Simulation summary

rSCAN run on Pb2HfZrO6 [P4/mmm] finished: calculated electronic band gap = 2.88 eV
DFT-PBE run on titanium tantalum vanadium carbide (Ti4Ta3VC8) [C2/m, no. 12] finished: calculated electronic band gap = 0.00 eV
HSE06@PBE run on potassium lanthanum tin oxide (KLaSn2O6) [P4/mmm, no. 123] finished: calculated electronic band gap = 3.14 eV
rev-vdW-DF2 run on tantalum niobium nitride (TaNb2N3) [P-6m2, no. 187] finished: calculated electronic band gap = 0.00 eV
DFT-HSE06 run on ScAlCO [P63mc, no. 186] finished: calculated electronic band gap = 2.25 eV
mBJ run on strontium titanium tin oxide (Sr2TiSnO6) [I4/m, no. 87] finished: calculated electronic band gap = 3.64 eV
DFT-PBE run on intermetallic Rb3Bi [P63/mmc, no. 194], on the lattice of Cs3Bi finished: calculated electronic band gap = 0.00 eV
PBE+D3(BJ) run on NbMoS2Se2 [P-6m2, no. 187], +3% biaxial strain in the (0001) plane finished: calculated electronic band gap = 0.00 eV
HSE06@PBE run on magnesium zinc chloride (MgZnCl4) [C2/m, no. 12], +0.8% biaxial strain in the (100) plane finished: calculated electronic band gap = 5.80 eV
DFT-r2SCAN run on aluminum tantalum carbide (Al4Ta3C6) [R-3m, no. 166] finished: calculated electronic band gap = 0.00 eV
DFT-PBEsol run on intermetallic AgInCuSn [Pm, no. 6], at 4.5 GPa finished: calculated electronic band gap = 0.00 eV
DFT-PBEsol run on BaSrZrNbO6 [F-43m, no. 216] finished: calculated electronic band gap = 0.00 eV
PBE0@PBE run on tungsten nitride (WN2) [P63/mmc, no. 194], -1.2% uniaxial strain along [0001] finished: calculated electronic band gap = 2.68 eV
HSE06@PBE run on barium strontium hafnium oxide (BaSrHf2O6) [Fm-3m, no. 225] finished: calculated electronic band gap = 5.40 eV
HSE06@PBE run on HfF2I2 [P2/m, no. 10], on the lattice of HfF2Br2 finished: calculated electronic band gap = 2.65 eV
PBE+D3(BJ) run on ZrSnSe4 [C2/m], +2% uniaxial strain along [001] finished: calculated electronic band gap = 0.00 eV
PBE0 run on diamond cubic Si [Fd-3m], at 1.5 GPa finished: calculated electronic band gap = 1.95 eV [experiment: Si (Fd-3m) at ambient pressure: band gap = 1.11 eV (indirect)]
DFT-PBEsol run on copper cobalt aluminum oxide (CuCo2AlO4) [C2/m, no. 12], +1.5% biaxial strain in the (001) plane, other dimensions held finished: calculated electronic band gap = 0.00 eV
DFT-r2SCAN run on Ti3Pt3Ge2Si [C222, no. 21] finished: calculated electronic band gap = 1.08 eV
DFT-HSE06 run on scandium indium gallium oxide (ScInGa2O6) [R3, no. 146], +1.6% biaxial strain in the (0001) plane finished: calculated electronic band gap = 3.95 eV
DFT (LDA) run on α-Si3N4, -0.75% biaxial strain in the (0001) plane finished: calculated electronic band gap = 4.74 eV [experiment: unstrained Si3N4 (P31c): optical gap = 5.6 eV (powder, diffuse reflectance edge)]
DFT-PBE run on CdS [P63/mmc] finished: calculated electronic band gap = 0.55 eV [experiment: CdS (phase not stated): band gap = 2.42 eV (direct, bulk)]
DFT-PBE run on LaYO3 [P-3m1], +1% biaxial strain in the (10-10) plane finished: calculated electronic band gap = 3.98 eV
PBE+D3(BJ) run on gallium aluminum oxide (GaAl3O6) [R3, no. 146], +1% uniaxial strain along [0001] finished: calculated electronic band gap = 4.74 eV [experiment: GaAl3O6 (alloy, R-3c): band gap = 7.88 eV (film, XPS energy-loss onset)]
PBE+D3(BJ) run on Li12Bi4SO11 [Amm2, no. 38] finished: calculated electronic band gap = 0.00 eV
mBJ+SOC run on cubic perovskite KSnI3 [Pm-3m] finished: calculated electronic band gap = 0.29 eV
PBE+D3(BJ) run on Cd8S4Te3Se [P3m1, no. 156] finished: calculated electronic band gap = 0.16 eV
PBE0@PBE run on indium aluminum gallium oxide (In2AlGaO6) [R3, no. 146] finished: calculated electronic band gap = 4.21 eV
HSEsol run on yttrium scandium indium nitride (YSc2InN4) [Pmm2, no. 25], +0.8% biaxial strain in the (001) plane finished: calculated electronic band gap = 1.76 eV
PBE+D3(BJ) run on Cs2ClBr [P4/mmm, no. 123], +3.6% biaxial strain in the (001) plane, other dimensions held finished: calculated electronic band gap = 4.42 eV
HSE06@PBE run on gallium aluminum phosphide (GaAl2P3) [P3m1, no. 156], on the lattice of GaAl2As3 finished: calculated electronic band gap = 2.24 eV
PBE0 run on Cd2SSe [P3m1, no. 156] finished: calculated electronic band gap = 2.46 eV